Calculated properties

PtMoHf2 [#225]; LDA; formation energy -0.6 eV per atom
ordered Cd0.4Zn0.6Se [#44]; GGA-PBEsol; formation energy -0.6 eV per atom
Gd2YAg2Al [I4mm]; SevenNet-0 (machine-learned potential); B0 61 GPa
NiPd2Sc3 [#123]; GGA-PBEsol; c-axis resistivity scaling figure of merit (ρ0λ) 8.759 10⁻¹⁶ Ω m²
α-cristobalite-like CO2 [#92]; r²SCAN; B0 143 GPa; vs observed: CO2 (I, Pa-3): bulk modulus 6.1 GPa
Au2VNb [#123]; RPA@r2SCAN; E_mix (ref. NbAu and VAu, both P4/mmm) 5.170 meV/atom
FeRhNi4 [Amm2]; HSE (remark: doubtful: the cell isn't fully relaxed); calculated E_gap 0.0 eV
Sc2Sr2O5 [#12]; HISS; calculated lowest direct band-gap energy E_dir 6.168 eV
Hf3S2Se2Te2 [#156]; rev-vdW-DF2; density of states within about 0.2 eV of the Fermi energy 0.222 states/eV per atom
Sn2LiI5 [#5], uniaxial [100] strain of -1%; GGA-PBEsol; calculated lowest direct band-gap energy E_dir 1.260 eV
ScBa2AsS5O [#107]; vdW-DF2; average volume per atom 25 Å3/atom
AlFeLa2O6 [#87]; optB86b-vdW+SOC (remark: not the ground state); total magnetic moment per atom 0.3 μB/atom
ZnLa2Ge [#225]; AM05; density of states within about 0.2 eV of the Fermi energy 0.664 states/eV per atom; average Fermi velocity 3.811 10⁵ m/s
rock-salt InAs [Fm-3m], -1% biaxial strain in the (001) plane; PET-OMat-S (machine-learned potential); average volume per atom 23 Å3/atom; vs observed: unstrained InAs (F-43m): volume 27.79 Å³/atom (diffraction)
Zn2SeSF2 [#1]; r2SCAN+D3(BJ); ε∞ (isotropic average) 3.519; orientationally averaged refractive index in the long-wavelength limit 1.876
Ge2As2S2Te3 [#160]; rVV10 (remark: doubtful: two programs disagree under rVV10); hole eff. mass (directional harmonic avg.) 0.310 m_e
ordered Ge0.75Si0.25 [#51]; Tersoff (force field) (remark: without LO-TO splitting); highest-frequency Γ mode without LO–TO splitting 435 cm^-1
Ni3Ge [#194], uniaxial [1-100] strain of +1.2%; r²SCAN; density of states within about 0.2 eV of the Fermi energy 0.653 states/eV per atom; strain energy per atom 1.137 meV/atom; σ (uniaxial, tension positive) 2.802 GPa
HgAg2GeS4 [#121]; LDA; arithmetic mean of the Voigt and Reuss shear moduli 18.11 GPa; aggregate Young's modulus Y (VRH) 50.12 GPa; single-crystal elastic constant C11 85.32 GPa; single-crystal elastic constant C12 64.51 GPa; single-crystal elastic constant C13 64.90 GPa; single-crystal elastic constant C33 88.90 GPa
Zn2Ba2AsSbF2 [#99]; vdW-DF-cx (remark: without LO-TO splitting); highest-frequency Γ mode without LO–TO splitting 264 cm^-1
Zn2BeSeTeS [#8]; SOGGA11; hole eff. mass (directional harmonic avg.) 0.329 m_e
InRhIrTi [#119]; r2SCAN-L; average volume per atom 16 Å3/atom
LuCdAsS [#160], lattice fixed to that of CdInAsS; GGA-PBEsol; calculated lowest direct band-gap energy E_dir 1.289 eV
SnSr4Te5 [#139]; PET-OMat-S (machine-learned potential); formation energy -1.4 eV per atom
CaRhAl [P-62m]; r2SCAN+SOC; average volume per atom 19 Å3/atom
ScHg2AgSe3S [#8], lattice fixed to that of AgHg2GaSe3S; PET-OMat-S+D3(BJ) (machine-learned potential) (remark: without LO-TO splitting); highest-frequency Γ mode without LO–TO splitting 350 cm^-1
Pb3SrS4 [#166], uniaxial [1-100] strain of +0.5%; GGA-PBEsol (remark: doubtful); ε∞ (isotropic average) 10.87; orientationally averaged refractive index in the long-wavelength limit 3.297
CsH2I [#59], (001) in-plane biaxial strain of +0.8%; GGA-PBEsol; lowest zone-center optical phonon frequency (negative if imaginary) -145.3 cm^-1; ε∞ (isotropic average) 2.926; orientationally averaged refractive index in the long-wavelength limit 1.711
Al2InP3 [#44], at 2 GPa; GGA-PBEsol (remark: without LO-TO splitting); highest-frequency Γ mode without LO–TO splitting 453 cm^-1
Al5InAsSb5 [#156], under biaxial strain of +3% in the (11-20) plane, other dimensions fixed; TM; calculated lowest direct band-gap energy E_dir 0.443 eV
CoRhBaAs2 [#119]; PBEsol+DMFT; calculated E_gap 0.0 eV
ordered Nb0.5Ta0.5W2 [#65]; PET-OMAD-S (machine-learned potential); lowest zone-center optical phonon frequency (negative if imaginary) 139.3 cm^-1